Within PET-OMat-S (machine-learned potential), MnTe in Cmc2$_1$, no. 36 ([010] axis strained uniaxially by +1.5%) is found to have an average volume per atom of 32.4 A^3/atom. In the lab, unstrained MnTe (P63/mmc) shows a volume of 24.89 Å³/atom (diffraction).

Within DFT-PBE, cubic SrSnO3 in Pm-3m is found to have an average volume per atom of 13.9 A^3/atom. Experiment gives SrSnO3 (Pnma) a volume of 13.07 Å³/atom (diffraction).

Within DFT-r2SCAN, a sheet of ZnIn2S4 (+2.4% biaxial strain in its plane) (remark: without LO-TO splitting) is found to have a maximum zone-center phonon frequency (no LO-TO splitting) of 369 cm^-1.

HgCu$_2$SiSe$_4$ in I$\bar{4}$, no. 82 was studied in PBE+D3(BJ), where its calculated minimum vertical band gap equals 0.152 eV.

Within DFT-PBEsol, Al$_5$CuCo in Cm, no. 8 is found to have a mean density of states in a window of roughly ±0.2 eV centred on E$_F$ of 0.442 states/eV per atom.

Within rev-vdW-DF2, CoSbO$_3$ in P4mm, no. 99 is found to have a heat of formation of -1.18 eV per atom.

β-Ga2O3 in C2/m (+1.2% biaxial strain in the (001) plane) was studied in GFN1-xTB (tight binding), where its average volume per atom equals 11.4 A^3/atom. In experiments on unstrained Ga2O3 (C2/m), the volume is 10.44 Å³/atom (273 K, diffraction).

Within DFT-PBEsol, Sc$_2$LaS$_4$Br in P4/mmm, no. 123 (shear strain of +3% between the [001] and [100] directions) is found to have a mean nearest-neighbor separation of 2.553 Å, a shortest center-to-vertex distance in the Br coordination polyhedron of 2.582 Å and a distance from Br to its farthest first-shell neighbor of 2.582 Å.

TiHfPbCaO$_6$ in Pm, no. 6 (at a pressure of 3 GPa) was studied in DFT-r2SCAN (remark: doubtful: the cells may differ in a second way, such as a distortion that only some of them made, so their differences needn't come from the stated change), where its unit-cell edge length a equals 3.985 Å, its unit-cell edge length b equals 3.950 Å, its lattice parameter c equals 8.091 Å, its calculated density equals 7.428 g/cm³, its mean nearest-neighbor separation equals 2.026 Å and its shortest center-to-vertex distance in the O coordination polyhedron equals 1.783 Å.

Ni$_3$IrSi$_4$ in Pm, no. 6 (-2% equibiaxial strain in (100)) was studied in DFT-PBE, where its mean density of states in a window of roughly ±0.2 eV centred on E$_F$ equals 0.282 states/eV per atom and its average in-plane stress (tensile positive) equals -5.096 GPa.

cubic TiPbO$_3$ (Pmmm prior to relaxation) was studied in PBE0 (remark: doubtful: it includes the strain energy of another functional's geometry), where its total energy with respect to the Pm$\bar{3}$m structure equals -0.01 meV atom⁻¹.

Within revPBE, body-centered cubic Ni is found to have an average volume per atom of 11.2 A^3/atom. Measurements on Ni (Fm-3m) find a volume of 10.94 Å³/atom (diffraction).